[HSE06 hybrid DFT] HgCdPCl [Pmma]: calculated E_g^dir = 2.60 eV, calculated E_g^SOC = 2.61 eV
[r2SCAN meta-GGA] RbFe₂P₂ (rubidium iron phosphide) [I4/mmm], non-spin-polarized: volume = 19.1 Å³/atom
[r2SCAN+U] CaFe2O4 [Cmcm]: bulk modulus B = 178 GPa; vs experiment: CaFe2O4 (Pnma): bulk modulus 159 GPa (single crystal, single-crystal X-ray diffraction under pressure)
[r2SCAN meta-GGA] Sc₂InSe (scandium indium selenide) [P4/nmm]: magnetization M = 0.00 μ_B/atom
[r2SCAN meta-GGA] Hg₁₂Cd₁₁BeO₂₄ (mercury cadmium beryllium oxide) [C2/m], (111̄) surface (remark: perhaps lowered by a distortion): surface energy σ = 0.52 J/m²
[r2SCAN meta-GGA] BaGa12O19 [P63mc]: volumetric mass density = 6.32 g/cc, formation energy with respect to competing phases = 0 meV/atom, crystal binding energy relative to isolated atoms = 4.99 eV atom⁻¹
[r2SCAN+U] Al2VO5 [Cmcm] (remark: the magnetic order is undecided): magnetization M = 0.12 μ_B/atom
[r2SCAN+rVV10] BaSrInSbO₆ [F4̄3m]: magnetization M = 0.00 μ_B/atom